DFT results

With DFT-LDA, we obtain for ordered AlTe0.5Se0.5 (space group R3m) (remark: doubtful) an electron band mass of 0.37 m0. Calculations on CsSn2F5 (space group I4/mmm) with WC yield an elastic stiffness constant C13 of 15.57 GPa, an elastic stiffness constant C33 of 40.75 GPa, an elastic stiffness constant C44 of 8.02 GPa, a ν (Hill average) of 0.311, a speed of sound (longitudinal, polycrystalline) of 3.362 km/s and a vt (polycrystal) of 1.761 km/s. Calculations on ordered Mg0.5Zn1.5YSi2 (space group Fmmm) with HSE yield a volume per atom of 18 Å3/atom. With HSE, we obtain for BaInBi (space group P3m1) a calculated band-gap energy of 0.6 eV. With HSE, we obtain for CoMo (space group Pm-3m) (remark: not the ground state) a calculated band-gap energy of 0.0 eV. With vdW-DF-cx, we obtain for YSc3Ag4 (space group Im-3m) a density of electronic states g(E) within roughly 0.4 eV on either side of the Fermi level of 0.942 states/eV per atom. Calculations on ordered Sn0.75Ge0.25Se2 (space group C2) with WC yield an electron band mass of 0.16 m0. With optPBE-vdW, we obtain for MgScPtAu (space group F-43m) an elastic stiffness constant C44 of 48.10 GPa, a ν (Hill average) of 0.352, a speed of sound (longitudinal, polycrystalline) of 3.861 km/s, a vt (polycrystal) of 1.845 km/s and an elastic Debye temperature θD of 235.8 K. With rVV10, we obtain for Sb2Se2Te (space group R3m) (-1% uniaxial strain along [0001]) a softest optical mode frequency at q = 0 (negative if unstable) of 44.84 cm⁻¹. Calculations on wurtzite cadmium sulfide (+2% uniaxial strain along [0001]) with DFT-LDA yield a volume per atom of 25 Å3/atom. In the lab, unstrained CdS (P63mc) shows a volume of 25.12 Å³/atom (diffraction). With rVV10, we obtain for Sn2HfTe6 (space group C2/m) a mean distance d_avg of the 6 nearest atoms from the Hf site of 2.926 Å. Calculations on In3P2As (space group Pmn21) with DFT-LDA yield a volume per atom of 25 Å3/atom. With MACE-MPA-0 (machine-learned potential), we obtain for Mg3Cd3Se2Te4 (space group P3m1) (-0.5% biaxial strain in the (0001) plane) a volume per atom of 33 Å3/atom. With HLE16, we obtain for Ba4SbSe2Br (space group I4/mmm) a direction-averaged hole mass mh (harmonic mean) of 0.556 m0. With PET-OMAD-S (machine-learned potential), we obtain for ScZr3O (space group Pm-3m) a volume per atom of 18 Å3/atom. With GGA-PBEsol, we obtain for LuCo2Ge2 (space group I4/mmm) (+3% uniaxial strain along [001], other dimensions held) a softest optical mode frequency at q = 0 (negative if unstable) of 96.69 cm⁻¹. Calculations on Li3NbS3Te (space group R3m) with DFT-LDA yield a calculated band-gap energy of 2.2 eV. With MACE-MPA-0 (machine-learned potential), we obtain for Rb2CdO2 (space group I4/mmm) an E_form of -1.2 eV atom⁻¹. Calculations on K2RuO2F (space group P-3m1) with PET-OMat-S (machine-learned potential) yield an elastic stiffness constant C44 of 38.99 GPa, a ν (Hill average) of 0.290, a speed of sound (longitudinal, polycrystalline) of 5.476 km/s, a vt (polycrystal) of 2.979 km/s and an elastic Debye temperature θD of 405.2 K. With r²SCAN, we obtain for BaScGaTe4 (space group P-42m) a direction-averaged hole mass mh (harmonic mean) of 0.619 m0. With MACE-MPA-0 (machine-learned potential), we obtain for ordered MgS0.8Se0.2 (space group R3m) a compression modulus of 54 GPa. With GGA-PBEsol, we obtain for Zr2Nb5 (space group R-3m) (remark: without LO-TO splitting) an ω_max(Γ) of 184 cm⁻¹. Calculations on Ti4GeSi7 (space group P4mm) with GGA-PBEsol yield an E_form of -0.4 eV atom⁻¹. With GGA-PBEsol, we obtain for ordered BaS0.5Se0.5 (space group R-3m) (-2.4% uniaxial strain along [0001]) a strain energy per atom of 2.707 meV atom⁻¹ and an axial stress under uniaxial loading (tensile positive) of -1.017 GPa. Calculations on InAl3Ga2N6 (space group Cm) (+3% biaxial strain in the (001) plane, other dimensions held) with PET-OMAD-S+D3(BJ) (machine-learned potential) yield a strain energy per atom of 27.30 meV atom⁻¹ and a mean biaxial stress (tension positive) of 12.04 GPa. With GGA-PBEsol, we obtain for YFeB2O6 (space group R-3) (remark: not the ground state) an elastic stiffness constant C33 of 187.8 GPa, an elastic stiffness constant C44 of 64.27 GPa, a largest atomic spin magnetic moment of 3.982 Bohr magnetons, a ν (Hill average) of 0.320, a speed of sound (longitudinal, polycrystalline) of 7.715 km/s and a vt (polycrystal) of 3.972 km/s. With HSE06+D3(BJ), we obtain for LiTeO3F (space group C2/m) a calculated lowest direct bandgap of 4.507 eV, a Hill shear modulus of 12.93 GPa, an aggregate Young's modulus Y (VRH) of 32.29 GPa and a ν (Hill average) of 0.249. Calculations on WFe3Si2 (space group P4/mmm) (+0.75% uniaxial strain along [100]) with GGA-PBEsol yield a softest optical mode frequency at q = 0 (negative if unstable) of 125.9 cm⁻¹. With GGA-PBEsol, we obtain for MnRuCoAl (space group F-43m) a compression modulus of 225 GPa. Calculations on HfWNbC3 (space group I4mm) with r²SCAN yield a density of electronic states g(E) within roughly 0.2 eV on either side of the Fermi level of 0.370 states/eV per atom, a direction-averaged Drude plasma frequency of 6.094 eV, a Drude plasma frequency for light polarized in the basal plane of 6.596 eV, a free-carrier plasma energy in the c direction of 4.938 eV, a directionally averaged resistivity–mean free path product of 9.060 10⁻¹⁶ Ω m² and an in-plane ρλ product of 7.911 10⁻¹⁶ Ω m². Calculations on CuAlTe2 (space group I-42d) (-1.6% biaxial strain in the (001) plane) with HSE yield a softest optical mode frequency at q = 0 (negative if unstable) of 57.99 cm⁻¹. With HSE, we obtain for Zr2MoAu (space group Fm-3m) a density of electronic states g(E) within roughly 0.2 eV on either side of the Fermi level of 0.692 states/eV per atom, a mean magnitude of the group velocity on the Fermi surface of 4.382 10⁵ m/s, a Hill shear modulus of 55.00 GPa, an aggregate Young's modulus Y (VRH) of 147.9 GPa, an elastic stiffness constant C11 of 219.1 GPa and an elastic stiffness constant C12 of 127.9 GPa.